Computed values

Compound	Symmetry	Case	Functional	Remark	Result	measured
orthorhombic YCuMgS3	Cmcm, #63	-	r²SCAN	-	computed band gap 1.5 eV	-
trigonal NaAs4O6Br	P-31m, #162	-	r2SCAN+rVV10	-	volume 17 Å³ per atom	NaAs4O6Br (Pnma): volume 16.65 Å³/atom (diffraction)
wurtzite GaAs	-	-	HSE06+D3	-	static dielectric constant 12	GaAs (zincblende, F-43m): static permittivity 13
CaRhSi2P	I4mm	element: Rh	r²SCAN	-	mean screening shift of Rh 3d5/2 0.53 eV	-
elpasolite (K2NaAlF6)	-	-	r²SCAN	-	ratio of the best direction's lattice thermal conductivity to the worst's at 300 K by the Boltzmann equation in r2SCAN 1.00; lattice thermal conductivity in its worst direction at 300 K by the Boltzmann equation in r2SCAN 1.87 W/(m K); mean width of the phonons, as a share of their frequency, at 300 K by the Boltzmann equation in r2SCAN 6.2 %; lattice thermal conductivity in its best direction at 300 K by the Boltzmann equation in r2SCAN 1.87 W/(m K); free path beyond which half of the heat is carried at 300 K by the Boltzmann equation in r2SCAN 13.0 nm; mean lattice thermal conductivity with one isotope of each element at 300 K by the Boltzmann equation in r2SCAN 1.87 W/(m K)	-
rhombohedral Ba2HfSbO6	R3m, #160	gap: G0W0	the Bethe-Salpeter equation (on r2SCAN's bands, from G0W0's gap)	-	computed photon energy of the first bright exciton (counted from G0W0's gap) 3.41 eV	-
cubic AcB6	Pm-3m, #221	wavelength: 555, thickness: 10	GGA-PBEsol	-	contrast of the reflectance between polarisations at 555 nm 0 points	-
hexagonal Rh3InPb2	P-6m2, #187	compare: mixture	BEEF-vdW	-	formation energy in BEEF-vdW -0.145 eV per atom; spread of the formation energy over BEEF-vdW's ensemble 0.078 eV per atom; spread of the energy above the mixture of its competing phases 28 meV per atom; share of the ensemble in which it lies below the mixture of its competing phases 20 %	-
Lu2ZnS4	Fd-3m	-	a learned potential, which relaxed it where DFT didn't	-	volume, as a learned potential alone relaxes it 22.27 Å³ per atom; formation energy, as a learned potential alone relaxes it -1.968 eV per atom; energy above rivals, as a learned potential alone relaxes it 18 meV per atom	-
trigonal La2IrI	P-3m1, #164	-	GGA-PBEsol	-	phonon-limited resistivity at 300 K along the best direction 48.27 μΩ cm; ratio of the highest to the lowest resistivity by direction 6.22; phonon-limited resistivity at 77 K by Ziman's formula 14.79 μΩ cm; rise of the phonon-limited resistivity with temperature at 300 K 0.34 % per K; Drude lifetime of the electrons at 300 K 13.2 fs; plasma energy in PBEsol 2.35 eV	-
KZnScS3	Cmcm	-	r2SCAN+rVV10	-	volume 22 Å³ per atom	-
cubic Li2Sb	Fm-3m, #225	-	r2SCAN, for the best-conducting or the mean polarisation	-	energy of the lowest plasmon for the best-conducting or the mean polarisation 2.46 eV	-
Cs2O	P-3m1	-	HSE06+D3	-	formation energy -1.1 eV per atom	Cs2O (hexagonal, R-3m): formation enthalpy -346 kJ/mol (298 K)
AgI	R3m	-	r²SCAN	-	magnetic moment 0.0 μB per atom	-
CaPtSn	Pnma	element: Sn	PBEsol, harmonic	-	root-mean-square displacement of Sn along one axis at 298 K by PBEsol 0.088 Å	-
AsTeI	P3m1	-	rev-vdW-DF2	-	density 5.74 g/cm³; energy above competing phases -38 meV/atom	-
monoclinic Bi2MgTiO6	P2_1/c, #14	-	r²SCAN	without LO-TO splitting	highest zone-center phonon 663 cm⁻¹	-
tetragonal HgMoO4	I4_1/a, #88	-	r2SCAN+D4	-	density 7.76 g/cm³; energy above competing phases 29 meV/atom	-
AgSnSb3Te3	R3m	wavelength: 633, thickness: 10	r²SCAN	-	yellowness b* -1; chroma C* 1; share of sunlight that a flat surface absorbs 21 %; transmittance of daylight through a film 10 nm thick 10 %; width of the hyperbolic range of photon energy 0.00 eV; contrast of the reflectance between polarisations at 633 nm 1 points	-
rhombohedral KTl2BiCl6	R-3, #148	-	r²SCAN	-	electronic permittivity 3.31	-
cubic Ti2RuIr	Fm-3m, #225	-	GGA-PBEsol	-	density 11.27 g/cm³; states at Fermi level 1.02 per eV per atom	-
orthorhombic ZrAsTe	Immm, #71	-	vdW-DF3-opt2	-	formation energy -0.9 eV per atom	-
rhombohedral Cs2Nb3ReO12	R3, #146	-	r²SCAN	-	volume 16 Å³ per atom	-
cubic V3Sn	Pm-3n, #223	-	r²SCAN	-	volume 16 Å³ per atom	volume 15.35 Å³/atom (diffraction)
orthorhombic Ca2AlSi3	Fmmm, #69	-	r2SCAN, from the optical spectrum	-	plasma energy of the free electrons 4.18 eV	-
Sr7Tl6Br2	I4/mmm	-	r2SCAN+rVV10	-	highest plasma frequency of any direction 5.07 eV; difference between the highest and the lowest plasma frequency 4.61 eV	-
tetragonal Sc2RuAg2	I4/mmm, #139	-	r²SCAN	-	phonon-limited resistivity at 300 K 16 μΩ cm	-
tetragonal Cs3Ta(O2)4	I-42m, #121	-	HSE06	-	computed least direct gap 5.59 eV; computed band gap with spin-orbit coupling 5.43 eV	-
trigonal Zr2Te3Br	P3m1, #156	-	rev-vdW-DF2	-	magnetic moment 0.0 μB per atom	-
tetragonal Ti2Ir2ZnSn2	P-4m2, #115	-	an independent-particle absorption spectrum (r2SCAN, shifted to HSE06's gap)	by direct transitions alone, 0.87 eV above the indirect gap	photon energy at which absorption reaches 1 per μm 1.39 eV	-
cubic ScHfCuZn	F-43m, #216	-	GGA-PBEsol	-	density 8.58 g/cm³; states at Fermi level 1.16 per eV per atom	-
rhombohedral SrB2O4	R-3, #148	-	r2SCAN+rVV10	without LO-TO splitting	highest zone-center phonon 1573 cm⁻¹	-